Heusler Pd2TiAl | r²SCAN | atomic volume: 15.0 Å3/atom
2H-MoS2 in P63/mmc | vdW-DF-cx | atomic volume: 17.6 Å3/atom; vs observed: volume 17.73 Å³/atom (diffraction)